{"compound": "WP2", "space_group": "Cmc21", "system": "-2.4% biaxial strain in the (001) plane", "method": "PET-MAD-S 1.6 (machine-learned potential)", "cell volume per atom [Å³ per atom]": 14.3, "experiment": "unstrained WP2 (Cmc21): volume 14.64 Å³/atom (diffraction)"}